DFT results

Crystal & Space group & Case & lab value & Theory & Remark & Result \\
\hline
HgLiRbTe$_{2}$ & No. 62 & (012) face & - & r2SCAN+rVV10 & - & surface energy γ 0.37 J m-2 \\
Ca$_{3}$ISe$_{3}$Y & No. 221 & - & - & r2SCAN+rVV10, for the best-conducting or the mean polarisation & - & energy of the lowest-lying plasmon mode for the most conducting or the mean polarization 1.99 eV \\
AcHO & No. 166 & temperature: 300 & - & r²SCAN & - & c-axis κ$_{lat}$ at 300 K from first-principles Boltzmann transport (r²SCAN) 12.29 W/m-K \\
LaYSbTe & R3m & - & - & r2SCAN+rVV10 & - & average volume per atom 31.8 Å^3/atom \\
B$_{4}$Hf$_{2}$InZr & No. 156 & - & - & r²SCAN & - & magnetic moment per atom 0.00 μB/atom \\
As$_{10}$Be$_{9}$CuLuMn$_{4}$ & No. 8 & - & - & r²SCAN & - & average volume per atom 16.0 Å^3/atom \\
RhY$_{3}$ & No. 62 & - & - & r²SCAN & - & mass per unit volume 5.63 g/cm^3; cohesive energy of the solid 4.97 eV/atom; electronic DOS g(E$_{F}$) 0.911 per eV per atom \\
Cu$_{4}$Ge$_{3}$Li$_{7}$MgSi & No. 111 & - & - & r2SCAN+rVV10 & - & bulk modulus K 73 GPa \\
In$_{2}$KSe$_{3}$TeTl & No. 4 & - & - & r2SCAN+rVV10 & - & modulus of rigidity 16 GPa; Young's modulus of elasticity 41 GPa \\
LiMoO$_{2}$ & No. 2 & temperature: 900, bands: hse06, carriers: holes, doping: 19 & - & perturbation theory (r2SCAN) & - & clamped-ion permittivity ε$_{∞}$ used for AMSET transport calculations 9.2 \\
AcAlO$_{3}$ & No. 221 & - & - & HSE06 & - & enthalpy of formation -3.41 eV/atom \\
rutile VO2 & P42/mnm & - & - & SCAN & - & magnetic moment per atom 0.33 μB/atom \\
sphalerite-type cadmium selenide & - & - & CdSe (P63mc): volume 28.05 Å³/atom (diffraction) & r²SCAN & - & average volume per atom 28.8 Å^3/atom \\
Mg$_{13}$Se$_{14}$Zn & No. 156 & - & - & HSE06 & - & calculated band-gap energy 0.99 eV \\
Ba$_{3}$Mo$_{4}$O$_{12}$ & No. 229 & - & - & r2SCAN+rVV10 & - & calculated band-gap energy 0.00 eV \\
MgO$_{2}$Zn & No. 141 & - & - & r²SCAN & - & r2SCAN-BTE phonon thermal conductivity at 300 K, maximised over all directions 14.98 W/m-K \\
B$_{4}$Rh$_{5}$Sr$_{2}$ & No. 69 & - & - & r²SCAN & - & magnetic moment per atom 0.00 μB/atom \\
Bi$_{3}$Li$_{5}$MgSr & No. 160 & temperature: 600, bands: hse06, carriers: electrons, doping: 19 & - & AMSET without the carriers' screening of phonons (r2SCAN's bands fitted to HSE06's, with spin-orbit coupling) & - & n-type carrier mobility at 600 K computed with AMSET 29 cm²/Vs; μ$_{e}$ (AMSET, 600 K, second-best axis) 41 cm²/Vs; relative contribution of polar optical phonons to electron scattering in the pure crystal at 600 K 90 %; Fröhlich scattering rate for electrons in the pristine material at 600 K 127.3 per ps; AMSET carrier mobility at an n-type doping level of 10¹⁹ cm⁻³ and T = 600 K 27 cm²/Vs; AMSET n-type conductivity at 600 K for n = 10¹⁹ cm⁻³ 47 S/cm \\
B$_{2}$Ru$_{3}$Y & No. 191 & (10$\bar{1}$0) face & - & r2SCAN+rVV10 & - & surface energy γ 2.66 J m-2 \\
CsCu2NbTe4 & C2 & - & - & r2SCAN+rVV10 & - & average volume per atom 31.8 Å^3/atom \\
BeSi2O5 & P2/c & - & - & r²SCAN & - & enthalpy of formation -2.99 eV/atom \\
Cu$_{2}$SSiTe$_{3}$Zn & No. 8 & - & - & derived from AMSET without the carriers' screening of phonons (r2SCAN's bands fitted to HSE06's, with spin-orbit coupling), and from the phonons' Boltzmann equation (r2SCAN) & - & figure of merit zT at 600 K and optimal hole doping, with κ$_{l}$ scaled from its 300 K value 0.28 \\
bismuth pyrotitanate & No. 76 & (120) face & - & r²SCAN & - & surface energy γ 0.78 J m-2 \\
aluminum antimonate & No. 14 & - & - & HSE06 & - & calculated band-gap energy 3.81 eV \\
Ba$_{5}$Nb$_{2}$O$_{9}$ & No. 139 & - & - & PBEsol & - & resistivity ρ at 300 K 24.7 micro-ohm cm \\
Sc4SiSe3 & I4/mmm & - & - & r²SCAN & - & electrical resistivity of a square nanowire 8 nm wide at 300 K (r2SCAN, with any SOC correction) 31.0 micro-ohm cm; r2SCAN Drude scattering time τ of electrons at 300 K, including any SOC correction 12.3 fs; r2SCAN Ziman electron-phonon resistivity at 77 K, SOC-corrected where applicable 2.84 micro-ohm cm; unscreened plasma frequency (r2SCAN, spin-orbit corrected where applicable) 4.13 eV; r2SCAN phonon-limited temperature coefficient of resistivity α at 300 K with any correction for spin-orbit coupling 0.378 % per K; r2SCAN electrical resistivity anisotropy ratio (max/min, including any SOC correction) 1.87 \\
Ba$_{5}$N$_{10}$Ti$_{2}$WZr$_{2}$ & No. 75 & - & - & r2SCAN+rVV10 & - & enthalpy of formation -1.41 eV/atom \\
ruthenium tetraphosphide & No. 15 & (110) face & - & r²SCAN & may be polar & surface energy γ 1.38 J m-2 \\
CaCo$_{2}$O$_{6}$Si & No. 12 & - & - & r2SCAN+rVV10 & - & average volume per atom 10.7 Å^3/atom \\
schiavinatoite (BNbO$_{4}$) & - & temperature: 300, mass of: Nb, mass: 180.9 & - & Boltzmann equation in the hybrid HSE06, with Nb's mass set to 180.9 & - & wave-like tunneling fraction of κ$_{L}$ at 300 K from the HSE06 Boltzmann transport equation with one element's atomic mass altered 1.04 %; four-phonon scattering fraction for heat-carrying phonons at 300 K (BTE, HSE06, one element's mass changed) 2.5 %; MFP above which phonons carry half of the heat at 300 K (HSE06 Boltzmann transport, mass of one element altered) 145.9 nm; HSE06 phonon BTE thermal conductivity in the a direction at 300 K with a modified mass for one atomic species 34.83 W/m-K; HSE06 phonon thermal conductivity in the b direction at 300 K from Boltzmann transport theory with one element's mass artificially altered 34.83 W/m-K; lattice thermal conductivity along the c axis at 300 K (BTE, HSE06) with the atomic mass of one element altered 45.68 W/m-K \\
Au$_{6}$MgY$_{2}$ & No. 139 & - & - & r2SCAN, from the Fermi surface & - & average plasma frequency ω$_{p}$ 5.09 eV \\
BrF$_{3}$HSiY & No. 6 & - & - & HSE06 & - & calculated minimum direct band gap 3.72 eV; calculated band gap with SOC 3.72 eV \\